DFT results

| formula | space group | system | functional | calculated smallest direct gap [eV] | experiment |
|---|---|---|---|---|---|
| chalcopyrite silver thioaluminate | - | biaxial ε∥ = +1%, (100) plane | BEEF-vdW | 2.072 | unstrained AgAlS2 (I-42d): band gap 3.13 eV (single crystal, room-temperature gap) |
| Hf2SnSSe5 | P3m1 | - | r2SCAN | 1.387 | - |
| In2B2PAs3 | Cm | biaxial ε∥ = -0.75%, (010) plane | HSE03 | 0.275 | - |
| Zn3InAlTe6 | R3 | - | evGW0@PBEsol | 2.099 | - |
| LuBiC3N6 | R3 | - | r2SCANh | 4.002 | - |
| C6H4BrNO | P2_1 | - | GW (G₀W₀@r2SCAN) | 2.204 | - |
| cubic cadmium(II) selenide | F-43m | - | HSE06 | 1.567 | band gap 1.7 eV (sphalerite, 300 K, direct) |
| SrAg2GeS4 | Pmn21 | -1.5% biaxial strain in the (100) plane | PBEsol | 1.504 | - |